{"formula": "orthorhombic antiperovskite Ca3AsN", "case": "absolute temperature 600 K", "xc": "DFT (r2SCAN)", "lattice component of thermal conductivity (κ_l) [W m⁻¹ K⁻¹]": 1.4, "κ_L (isotopically pure) [W m⁻¹ K⁻¹]": 1.4, "κ_ph with boundary scattering for 100 nm grains [W m⁻¹ K⁻¹]": 1.3, "lattice heat diffusivity [mm²/s]": 0.72, "C_V [MJ/(m³ K)]": 1.89, "heat-capacity-weighted anharmonic phonon linewidth as a percentage of frequency": 6.6}
{"formula": "A15 chromium metal", "case": "absolute temperature 600 K", "xc": "DFT (r2SCAN)", "remark": "metallic, and in good metals electrons carry most of the heat; by r2SCAN, their part is 34 W/(m K) at 300 K; the lattice part leaves out scattering by electrons, so may be too high", "lattice component of thermal conductivity (κ_l) [W m⁻¹ K⁻¹]": 50, "κ_L (isotopically pure) [W m⁻¹ K⁻¹]": 55, "κ_ph with boundary scattering for 100 nm grains [W m⁻¹ K⁻¹]": 33, "lattice heat diffusivity [mm²/s]": 14, "C_V [MJ/(m³ K)]": 3.50, "heat-capacity-weighted anharmonic phonon linewidth as a percentage of frequency": 0.22}
{"formula": "Tm2O2(CN2)", "sg": "P-3m1", "case": "at 300 K", "xc": "DFT (r2SCAN)", "phononic part of the thermal conductivity for heat flow along the crystallographic a axis [W m⁻¹ K⁻¹]": 10, "lattice thermal conductivity along the b axis [W m⁻¹ K⁻¹]": 10, "lattice thermal conductivity along [001] [W m⁻¹ K⁻¹]": 6.0}
{"formula": "O3-sodium chromite", "case": "absolute temperature 600 K", "xc": "r²SCAN+U", "lattice component of thermal conductivity (κ_l) [W m⁻¹ K⁻¹]": 11, "κ_L (isotopically pure) [W m⁻¹ K⁻¹]": 11, "κ_ph with boundary scattering for 100 nm grains [W m⁻¹ K⁻¹]": 9.0, "lattice heat diffusivity [mm²/s]": 2.8, "C_V [MJ/(m³ K)]": 3.79, "heat-capacity-weighted anharmonic phonon linewidth as a percentage of frequency": 2.3}
{"formula": "KCoO2", "sg": "No. 129", "case": "absolute temperature 300 K", "xc": "r²SCAN+U", "lattice component of thermal conductivity (κ_l) [W m⁻¹ K⁻¹]": 8.6, "κ_L (isotopically pure) [W m⁻¹ K⁻¹]": 8.7, "κ_ph with boundary scattering for 100 nm grains [W m⁻¹ K⁻¹]": 6.3, "lattice heat diffusivity [mm²/s]": 3.6, "C_V [MJ/(m³ K)]": 2.40, "heat-capacity-weighted anharmonic phonon linewidth as a percentage of frequency": 1.9}
{"formula": "LBO (LiB3O5)", "sg": "Pna21", "case": "at 600 K", "xc": "DFT (r2SCAN)", "phononic part of the thermal conductivity for heat flow along the crystallographic a axis [W m⁻¹ K⁻¹]": 2.9, "lattice thermal conductivity along the b axis [W m⁻¹ K⁻¹]": 2.9, "lattice thermal conductivity along [001] [W m⁻¹ K⁻¹]": 4.2}
{"formula": "LaMg2H7", "sg": "No. 92", "case": "absolute temperature 300 K", "xc": "DFT (r2SCAN)", "phononic part of the thermal conductivity for heat flow along the crystallographic a axis [W m⁻¹ K⁻¹]": 6.4, "lattice thermal conductivity along the b axis [W m⁻¹ K⁻¹]": 6.4, "lattice thermal conductivity along [001] [W m⁻¹ K⁻¹]": 5.2}
{"formula": "Ca2NI", "sg": "No. 194", "case": "absolute temperature 600 K", "xc": "DFT (r2SCAN)", "phononic part of the thermal conductivity for heat flow along the crystallographic a axis [W m⁻¹ K⁻¹]": 2.3, "lattice thermal conductivity along the b axis [W m⁻¹ K⁻¹]": 2.3, "lattice thermal conductivity along [001] [W m⁻¹ K⁻¹]": 1.4}
{"formula": "3R-molybdenum disulphide", "case": "absolute temperature 300 K", "xc": "r²SCAN+rVV10", "phononic part of the thermal conductivity for heat flow along the crystallographic a axis [W m⁻¹ K⁻¹]": 100, "lattice thermal conductivity along the b axis [W m⁻¹ K⁻¹]": 100, "lattice thermal conductivity along [001] [W m⁻¹ K⁻¹]": 3.0, "measured": "MoS2 (P63/mmc): thermal conductivity 110 W/(m K) (in the basal plane, 295 K, time-resolved magneto-optic Kerr effect), thermal conductivity 4 W/(m K) (along c, bulk)"}
{"formula": "BiCuO3", "sg": "No. 14", "case": "absolute temperature 300 K", "xc": "DFT (r2SCAN)", "lattice component of thermal conductivity (κ_l) [W m⁻¹ K⁻¹]": 3.2, "κ_L (isotopically pure) [W m⁻¹ K⁻¹]": 3.2, "κ_ph with boundary scattering for 100 nm grains [W m⁻¹ K⁻¹]": 2.3, "lattice heat diffusivity [mm²/s]": 1.3, "C_V [MJ/(m³ K)]": 2.41, "heat-capacity-weighted anharmonic phonon linewidth as a percentage of frequency": 1.9}
{"formula": "MnCu3", "sg": "No. 221", "case": "absolute temperature 600 K", "xc": "DFT (r2SCAN)", "remark": "metallic, and in good metals electrons carry most of the heat; by PBEsol, their part is 49 W/(m K) at 300 K; the lattice part leaves out scattering by electrons, so may be too high", "lattice component of thermal conductivity (κ_l) [W m⁻¹ K⁻¹]": 3.0, "κ_L (isotopically pure) [W m⁻¹ K⁻¹]": 3.0, "κ_ph with boundary scattering for 100 nm grains [W m⁻¹ K⁻¹]": 2.8, "lattice heat diffusivity [mm²/s]": 0.92, "C_V [MJ/(m³ K)]": 3.29, "heat-capacity-weighted anharmonic phonon linewidth as a percentage of frequency": 4.4}
{"formula": "CaFeF5", "sg": "No. 14", "case": "absolute temperature 300 K", "xc": "r²SCAN+U", "lattice component of thermal conductivity (κ_l) [W m⁻¹ K⁻¹]": 1.8, "κ_L (isotopically pure) [W m⁻¹ K⁻¹]": 1.8, "κ_ph with boundary scattering for 100 nm grains [W m⁻¹ K⁻¹]": 1.7, "lattice heat diffusivity [mm²/s]": 0.74, "C_V [MJ/(m³ K)]": 2.48, "heat-capacity-weighted anharmonic phonon linewidth as a percentage of frequency": 6.1}
{"formula": "Ca3BN3", "sg": "P63/m", "case": "at 300 K", "xc": "DFT (r2SCAN)", "lattice component of thermal conductivity (κ_l) [W m⁻¹ K⁻¹]": 8.4, "κ_L (isotopically pure) [W m⁻¹ K⁻¹]": 8.6, "κ_ph with boundary scattering for 100 nm grains [W m⁻¹ K⁻¹]": 5.6, "lattice heat diffusivity [mm²/s]": 4.0, "C_V [MJ/(m³ K)]": 2.13, "heat-capacity-weighted anharmonic phonon linewidth as a percentage of frequency": 1.3}
{"formula": "ordered AuSe0.5S0.5", "sg": "No. 8", "case": "absolute temperature 300 K", "xc": "r²SCAN+rVV10", "phononic part of the thermal conductivity for heat flow along the crystallographic a axis [W m⁻¹ K⁻¹]": 2.5, "lattice thermal conductivity along the b axis [W m⁻¹ K⁻¹]": 18, "lattice thermal conductivity along [001] [W m⁻¹ K⁻¹]": 7.8}
{"formula": "Ba5Zn2(BO3)4F2", "sg": "C2/c", "case": "at 300 K", "xc": "DFT (r2SCAN)", "lattice component of thermal conductivity (κ_l) [W m⁻¹ K⁻¹]": 1.1, "κ_L (isotopically pure) [W m⁻¹ K⁻¹]": 1.1, "κ_ph with boundary scattering for 100 nm grains [W m⁻¹ K⁻¹]": 0.95, "lattice heat diffusivity [mm²/s]": 0.53, "C_V [MJ/(m³ K)]": 2.07, "heat-capacity-weighted anharmonic phonon linewidth as a percentage of frequency": 4.8}
{"formula": "CuCrO2", "sg": "R-3m", "case": "at 600 K", "xc": "r²SCAN+U", "phononic part of the thermal conductivity for heat flow along the crystallographic a axis [W m⁻¹ K⁻¹]": 24, "lattice thermal conductivity along the b axis [W m⁻¹ K⁻¹]": 24, "lattice thermal conductivity along [001] [W m⁻¹ K⁻¹]": 31}